When a random alloy of SnO1.875Te0.125 (space group P42/mnm) is calculated with DFT-r2SCAN (remark: The cell didn't keep the structure that is given, since its atoms moved up to 2.2 Å from their sites, so its values are those of a distorted form; The semilocal gap was 1.58 eV narrower at other k-points than at the end members' valleys, so the gap is too wide by about that), the V/N is 13.3 Å³/atom.
We ran DFT-r2SCAN on Sr2Ti2O5 (strontium titanium oxide) (space group Imma) and found that its V/N is 13.5 Å³/atom.
When a configurationally random alloy of (Bi0.9335B0.0665)2Te3 (space group R-3m) is calculated with r²SCAN+rVV10 (remark: The cell didn't keep the structure that is given, since its atoms moved up to 1.2 Å from their sites, so its values are those of a distorted form), the V/N is 34.8 Å³/atom.
We ran DFT-r2SCAN on YTi4N6 (yttrium titanium nitride) (space group Cmcm) and found that its V/N is 10.5 Å³/atom.
We ran DFT-r2SCAN on a configurationally random alloy of TaNbN (Ta fraction 0.733) (space group P-6m2) and found that its V/N is 10.8 Å³/atom.
When a random alloy of Ru0.733Fe0.267Si (space group Pm-3m) is calculated with DFT-r2SCAN, the V/N is 11.8 Å³/atom.
We ran DFT-r2SCAN on a configurationally random alloy of Ti0.75Sn0.25S2 (space group Fd-3m) and found that its V/N is 20.9 Å³/atom.
We ran r²SCAN+rVV10 on a configurationally random alloy of SiSSe (space group Ibam) and found that its V/N is 26.3 Å³/atom.
When La2C2Cl (space group C2/c) is calculated with DFT-r2SCAN, the V/N is 21.1 Å³/atom.
We ran r²SCAN+U on a random alloy of Y0.125Gd0.875TiO3 (space group Pnma) and found that its V/N is 11.8 Å³/atom.
We ran DFT-r2SCAN on HfCrP (hafnium chromium phosphide) (space group Pnma) and found that its V/N is 14.8 Å³/atom.
When chromium phosphorus tetrasulfide (space group C2/m) is calculated with r²SCAN+rVV10, the V/N is 18.2 Å³/atom. As measured, CrPS4 (C2) has a volume of 20.16 Å³/atom (diffraction).
When Ba2ZnO3 (space group C2/c) is calculated with DFT-r2SCAN, the V/N is 17.4 Å³/atom. In the lab, Ba2ZnO3 (C2/c) shows a volume of 17.36 Å³/atom (diffraction).
When a random alloy of LaTi0.75Sc0.25O3 (space group Pnma) is calculated with r²SCAN+U, the V/N is 12.8 Å³/atom.
When HfZr2Se6 (hafnium zirconium selenide) (space group P-31m) is calculated with r²SCAN+rVV10, the V/N is 25.5 Å³/atom.
When a configurationally random alloy of Bi12Ti0.333Sn0.667O20 (space group I23) is calculated with DFT-r2SCAN, the V/N is 16.3 Å³/atom.
We ran r²SCAN+rVV10 on CaHg3Br8 (calcium mercury bromide) (space group R-3m) and found that its V/N is 30.1 Å³/atom.
When a random alloy of Nb3Te0.5Rh0.5 (space group Pm-3n) is calculated with DFT-r2SCAN, the V/N is 17.7 Å³/atom.
When a random alloy of Ta2.25V0.75B2 (space group P4/mbm) is calculated with DFT-r2SCAN, the V/N is 11.9 Å³/atom.
When Y5Zr3N8 (yttrium zirconium nitride) (space group R-3m) is calculated with DFT-r2SCAN, the V/N is 13.5 Å³/atom.
We ran r²SCAN+rVV10 on C22H24Er2O16 (space group P-1) and found that its V/N is 9.5 Å³/atom.
When trirutile Ta2VO6 is calculated with r²SCAN+U, the V/N is 11.6 Å³/atom. When it is measured, the volume is 11.05 Å³/atom (diffraction).
We ran DFT-r2SCAN on a configurationally random alloy of (Al0.25Rh0.75)2O3 (space group R-3c) and found that its V/N is 10.1 Å³/atom.
We ran DFT-r2SCAN on L21 Ni2VGa and found that its V/N is 11.8 Å³/atom. Experiment gives it a volume of 12.23 Å³/atom (diffraction).
We ran DFT-r2SCAN on a configurationally random alloy of Zr0.733Y0.267Si (space group Cmcm) and found that its V/N is 18.6 Å³/atom.
When a random alloy of LaCuRhSi2 (space group I4/mmm) is calculated with DFT-r2SCAN, the V/N is 17.4 Å³/atom.
When a configurationally random alloy of (Ni0.25Rh0.75)2Ge (space group Pnma) is calculated with DFT-r2SCAN, the V/N is 13.4 Å³/atom.
When a configurationally random alloy of Cr0.75Ta0.25B2 (space group P6/mmm) is calculated with DFT-r2SCAN, the V/N is 8.2 Å³/atom.
We ran r²SCAN+U on BaMo2(P2O7)2 (space group C2/c) and found that its V/N is 13.3 Å³/atom. As measured, it has a volume of 13.07 Å³/atom (diffraction).
We ran DFT-r2SCAN on a configurationally random alloy of InV0.5P0.5O4 (space group Cmcm) and found that its V/N is 12.8 Å³/atom.
We ran DFT-r2SCAN on NiPt2O6 (nickel platinum oxide) (space group P-31m) and found that its V/N is 10.5 Å³/atom.
We ran r²SCAN+rVV10 on Zr2TaS6 (space group C2/m) and found that its V/N is 21.6 Å³/atom.